DFT results

At the PBEsol level, Pt2NiGa [P4/mmm, tetragonal] shows a magnetic moment of 0.00 μB per atom.

At the r2SCAN level, ordered EuMg0.5Zn0.5Al3 [C222, orthorhombic] (+3% equibiaxial strain in (100), other strain components zero) shows a magnetic moment of 1.41 μB per atom.

According to r2SCAN, PtCu5Co4 [P3m1, trigonal] has a magnetic moment of 0.70 μB per atom.

According to HSE06, GdMgAsO [P4/nmm, tetragonal] has a magnetic moment of 1.75 μB per atom.

At the PBEsol level, CoNiAl [P3m1, trigonal] shows a magnetic moment of 0.58 μB per atom.

According to PBEsol, Cr4Zn2CAs [P-3m1, trigonal] has a magnetic moment of 0.09 μB per atom.

According to LDA, Ni2FeGaN [P4/mmm] has a magnetic moment of 0.37 μB per atom.

In the lab, Mn4N (Pm-3m) shows a net moment of 0.22 μB/atom (on a bulk sample). According to r2SCAN, Mn4N [Pm-3m, cubic] has a magnetic moment of 2.80 μB per atom.

At the PBEsol level, Co3C [R-3c] shows a magnetic moment of 0.54 μB per atom.

According to PBEsol+SOC, RuCoCuAl [P4mm] (+1.5% shear strain between [001] and [110]) has a magnetic moment of 0.39 μB per atom.

At the PBEsol level, Cs2NaVI6 [P-3m1, trigonal] (+4.5% shear, axes [1-100] and [0001]) shows a magnetic moment of 0.20 μB per atom.

According to r2SCAN, Y5CoHg4 [P4/mmm, tetragonal] (at 1 GPa) has a magnetic moment of 0.07 μB per atom.

According to PBEsol, FeCo4Ni8 [C2/m, monoclinic] (at 2 GPa) has a magnetic moment of 1.10 μB per atom.

According to TASK, FeRuIr4 [P2/m, monoclinic] has a magnetic moment of 0.59 μB per atom.

At the r2SCAN+D3(BJ) level, TiVPtS6 [Cm] (-3% biaxial strain in the (010) plane, other dimensions held) shows a magnetic moment of 0.11 μB per atom.

At the PBEsol+SOC level, Mn3SnGe2 [P6/mmm, hexagonal] shows a magnetic moment of 0.94 μB per atom.

According to LDA, UHg2 [P6/mmm, hexagonal] has a magnetic moment of 0.99 μB per atom.

At the PBEsol level, Ni7Pt2 [P-31m, trigonal] shows a magnetic moment of 0.55 μB per atom.

At the v2-sregTM level, FeCo5Au2N2 [I4/mmm, tetragonal] shows a magnetic moment of 1.00 μB per atom.

According to r2SCAN+D4, C36H22Br3N10 [P-1] has a magnetic moment of 0.01 μB per atom.

According to r2SCAN, Fe2PtAl3 [P4/mmm] (+2% uniaxial strain along [100], other dimensions held) has a magnetic moment of 0.59 μB per atom.

At the LDA level, CsCoCl3 [P63/mmc, hexagonal] shows a magnetic moment of 0.60 μB per atom.

At the LDA level, CoPd2Zn [P4mm, tetragonal] shows a magnetic moment of 0.42 μB per atom.

According to DD-RSH-CAM, C14H8Fe2N6O4S4 [P-1, triclinic] has a magnetic moment of 0.05 μB per atom.